DFT results

Task: estimate the r2SCAN+rVV10 result for HfTi4Te10 (P-3m1).
Answer: bulk modulus 30 GPa

Q: What does DFT-r2SCAN give for tetragonal Ga₈Cu₄Dy (I4/mmm)?
A: The shear modulus is 38 GPa and the Young's modulus is 101 GPa.

Q: What does r2SCAN+U give for monoclinic V₃Ga₂O₈ (C2/c)?
A: The shear modulus is 71 GPa and the Young's modulus is 186 GPa.

Q: What does DFT-r2SCAN give for hexagonal Au₂Pt₃Ba(21-30) surface (P6/mmm)?
A: The surface energy is 1.28 J/m².

Q: What does r2SCAN+rVV10 give for realgar (As4S4) (P21/c)?
A: The formation energy is -0.16 eV per atom.
When As4S4 (P21/c) is measured, the formation enthalpy is -138.1 kJ/mol (298 K).

Task: estimate the DFT-r2SCAN result for the (110) surface of Cd2TeSe (P-4m2) (remark: on (110), C next to Cd, H to Se).
Answer: energy of CH4's fragments side by side in r2SCAN 1.32 eV

Task: estimate the DFT-r2SCAN result for monoclinic Ag₂TeO₃ (P2₁/c).
Answer: volume 15.3 Å³ per atom
In the lab, it shows a volume of 15.13 Å³/atom (diffraction).

Task: estimate the DFT-r2SCAN result for tetragonal ZnBa₂N₂ (I4/mmm).
Answer: net magnetic moment 0.00 μB per atom

Q: What does DFT-r2SCAN give for antiperovskite GaCo₃N(100) surface?
A: The adsorption energy of H by r2SCAN is -0.34 eV, the adsorption energy of S by r2SCAN is -1.931 eV and the adsorption energy of H less that of S by r2SCAN is 1.60 eV.

Q: What does DFT-r2SCAN give for the (010) surface of InGaAl2O6 (Cm)?
A: The surface energy is 1.72 J/m².

Q: What does DFT-r2SCAN give for W2Be (I4/mcm)?
A: The formation energy is -0.10 eV per atom.

Q: What does DFT-r2SCAN give for LiBiSi2O6 (C2/c)?
A: The density is 4.74 g/cm³, the energy above competing phases is 67 meV/atom and the cohesive energy is 5.47 eV/atom.

Task: estimate the DFT-r2SCAN result for monoclinic NiFe₃Mo₆N₂ (P2₁).
Answer: density 9.23 g/cm³, energy above competing phases 39 meV/atom, cohesive energy 5.34 eV/atom and states at Fermi level 0.56 per eV per atom

Q: What does DFT-r2SCAN give for orthorhombic RhTbSb (Pnma)?
A: The formation energy is -1.13 eV per atom.

Task: estimate the DFT-r2SCAN result for Mg3TaIr4 (Im-3m).
Answer: net magnetic moment 0.00 μB per atom

Task: estimate the DFT-PBEsol result for rhombohedral GaCu₃Li₂(10-11) surface (R-3m).
Answer: surface energy 1.17 J/m²

Task: estimate the DFT-r2SCAN result for a neutral vacancy on the Si sublattice in hexagonal HfBaSi₃O₉ (P-6c2).
Answer: change of the net moment by a vacancy 0.00 μB

Task: estimate the DFT-r2SCAN result for monoclinic Co₂Th₅(11-1) surface (C2/c) (spin-unpolarized).
Answer: surface energy 1.22 J/m²

Q: What does DFT-r2SCAN give for tetragonal Cu₄Ca₃Ba₂Tl₂O₁₂ (I4/mmm)?
A: The volume is 13.7 Å³ per atom.

Task: estimate the DFT-r2SCAN result for CsLaZnTe3 (Cmcm).
Answer: density 5.02 g/cm³, energy above competing phases -4 meV/atom and cohesive energy 3.52 eV/atom
Experimentally, it has a density of 5.248 g/cm³ (orthorhombic, 153 K, calculated from X-ray cell).

Q: What does the study of a defect (r2SCAN+rVV10, along one configuration coordinate) give for P on Se's site in C2N2Se (Cmce)?
A: The width of the defect's emission band at half its height, at 300 K is 0.36 eV and the defect's Huang-Rhys factor is 5.2.

Task: estimate the G0W0 with spin-orbit coupling result for HgBe2Te3 (Cc).
Answer: calculated band gap 2.16 eV

Q: What does DFT-r2SCAN give for tetragonal GaFe₇ (I4/mmm) (remark: 27% if the elements aren't told apart)?
A: The share of the equilibrium shape on its main form of face is 16 %.

Task: estimate the evGW0 from r2SCAN result for chalcopyrite ZnSiAs2 (I-42d).
Answer: least direct gap by evGW0 1.98 eV
Measurements on ZnSiAs2 (I-42d) find a smallest direct gap of 2.13 eV (chalcopyrite, 298 K).